First-principles data

[SevenNet-l3i5 (machine-learned potential)] InGaPBi in Cm: volume per atom = 29.5 A^3/atom
[EAM (force field)] Pd₃Fe in Pm3̄m, at the lattice parameters of Co₃Fe: bulk modulus B = 473 GPa; vs measured: Pd3Fe (atomically ordered cubic (Cu3Au type), Pm-3m): bulk modulus 183 GPa (high-pressure powder neutron diffraction)
[PET-OMat-S (machine-learned potential)] TaVO₄ in Pmmm: lowest ω_opt(Γ) (< 0 if imaginary) = -85.74 cm⁻¹
[DFT (PBEsol)] ordered Mg₀.₂Zn₀.₈S₀.₈Se₀.₂ in R3m, (101̄0) in-plane biaxial strain of +0.75%: unit-cell parameter c = 47.89 Å, crystallographic density Dx = 3.962 g/cm^3, average nearest-neighbour interatomic distance = 2.350 Å, minimum first-shell coordination distance d_min of Se = 2.410 Å, d_max from Se to its first coordination shell = 2.447 Å, strain perpendicular to the (101̄0) plane = -0.640 %
[r2SCAN meta-GGA] Ba2MnCu2O5 in Cmmm: magnetic moment = 0.48 μB/atom
[DFT-LDA] B1 yttrium monotelluride: volume per atom = 27.4 A^3/atom; vs measured: volume 28.30 Å³/atom (diffraction)
[DFT (PBE)] LaMnZn₂ in P4/mmm: density of states within about 0.2 eV of the Fermi energy = 0.751 states/eV per atom, average Fermi velocity = 3.864 10⁵ m/s, spin polarization ratio near the Fermi energy = -14.06 %, highest spin moment of any atom = 3.420 μB
[MACE-MPA-0 (machine-learned potential)] RuCoNi2Si8 in P4mm: formation enthalpy = -0.39 eV per atom